Si<sub>5</sub>Ge<sub>3</sub> (P-43m, No. 215) by LDA -> Vickers hardness predicted by an empirical model 9.488 GPa, polycrystalline P-wave velocity 6.862 km/s, polycrystalline transverse sound velocity 4.143 km/s, Debye temperature Θ<sub>D</sub> from the average sound velocity 499.8 K
LaYO3 (P3m1), (11-20) surface, 3.8 Å film by rev-vdW-DF2 -> ionization potential (IP) 4.51 eV
CuGaOS (P3m1, No. 156), (11-20)-oriented surface, film thickness 3.5 Å by PBEsol+D3(BJ) -> electron affinity χ 3.70 eV
tungsten molybdenum rhenium sulfide W<sub>2</sub>MoReS<sub>8</sub> (Pm, No. 6), 2D sheet, 2-layer-thick film by rev-vdW-DF2 -> theoretical energy gap 0.00 eV
Cs2Pd2PtSe4 (Fmmm) by rev-vdW-DF2 -> ΔH<sub>f</sub> -0.70 eV atom⁻¹
Al6As2PSb3 (Cm), (010) surface, 12.5 Å film by PBEsol -> ionization potential (IP) 4.96 eV
RbAsO2 (Pbcm) by r2SCAN -> cell parameter a 7.416 Å, lattice constant b 7.803 Å, unit cell dimension c 5.489 Å, density 4.023 g/cm^3, mean nearest-neighbour (NN) spacing 2.022 Å, average bond length from Rb to its 8 closest atoms 3.040 Å; vs measured: a = 7.297, b = 7.752, c = 5.411 Å (crystal structure determination, on the paper's own axes)
yttrium titanium nitride Y<sub>7</sub>TiN<sub>8</sub> (Fmm2, No. 42), near configuration by optB88-vdW (remark: doubtful: it includes the strain energy of another functional's geometry) -> defect–defect interaction energy (negative if attractive) 0.040 eV
AgAlO2 (Pna21), (010) surface, 10.3 Å film by PBE -> electron affinity χ 4.99 eV
TaNbCo6 (P4/mmm), neutral Nb-on-Ta antisite, 32-atom cell, from the pure elements by PBE -> ΔE<sub>f</sub> 0.24 eV
Ga2CO (P3m1), (11-20) surface, 8.3 Å film by r2SCAN (remark: doubtful: it includes the strain energy of another functional's geometry) -> γ<sub>surf</sub> 1.18 J/m^2
HfNb2CN2 (P-3m1), neutral Nb vacancy, 24-atom cell, from the pure elements by PET-MAD-S 1.6 (machine-learned potential) -> ΔE<sub>f</sub> 2.30 eV
chalcopyrite CuGaSe<sub>2</sub>, (110)-oriented surface, film thickness 4.0 Å by rev-vdW-DF2 -> theoretical lowest direct band-gap energy E<sub>dir</sub> 1.791 eV; vs measured: bulk CuGaSe2 (chalcopyrite, I-42d): band gap = 1.67 eV
WC-type NbN (P-6m2, No. 187), carbon at the nitrogen position (C<sub>N</sub>), doped at 1 in 27, biaxially strained by -0.5% in the (0001) plane by PBE -> cell parameter a 2.945 Å, unit cell dimension c 2.887 Å, average distance from the dopant site to its 6 nearest neighbors 2.229 Å, relative change in volume per atom -0.038 %
hcp Cd, (0001)-oriented surface, film thickness 15.9 Å by PBEsol -> γ<sub>surf</sub> 0.55 J/m^2; vs measured: Cd (phase not stated): mean surface energy = 0.67 J/m² (573 K)
MgSnGe<sub>2</sub>O<sub>4</sub> (Amm2, No. 38) by PBE0 -> theoretical energy gap 2.81 eV
Pt-Ir-Au compound PtIr<sub>2</sub>Au<sub>3</sub> (P4mm, No. 99) by r2SCAN -> near-Fermi-level density of states (DOS, window half-width ≈ 0.4 eV) 0.613 states/eV per atom
wurtzite MgTe (P6<sub>3</sub>mc, No. 186), (10-10)-oriented surface, film thickness 8.0 Å by LDA -> ionization potential (IP) 6.04 eV
titanium molybdenum nitride TiMoN (I4<sub>1</sub>md, No. 109) by r2SCAN -> ΔH<sub>f</sub> -0.93 eV atom⁻¹
Nb2AsP (Imm2), (010) surface, 3.4 Å film by PBEsol -> ionization potential (IP) 4.94 eV
Zr<sub>3</sub>TeS<sub>2</sub> (R32, No. 155) by PET-MAD-S 1.6 (machine-learned potential) -> ΔH<sub>f</sub> -1.50 eV atom⁻¹
Ca2GeO4 (P21/c) by PBEsol -> cell parameter a 5.835 Å, lattice constant b 8.270 Å, unit cell dimension c 9.213 Å
Zn<sub>2</sub>NCl (R3m, No. 160), 2D sheet, 1 monolayer by HSE06 -> theoretical lowest direct band-gap energy E<sub>dir</sub> 1.634 eV; vs measured: bulk Zn2NCl (Pna21): band gap = 3.21 eV
In<sub>2</sub>AsSb (P3m1, No. 156), neutral indium interstitial (In<sub>i</sub>), 36-atom supercell by PBEsol -> theoretical E<sub>gap</sub> (HOMO-LUMO) 0.000 eV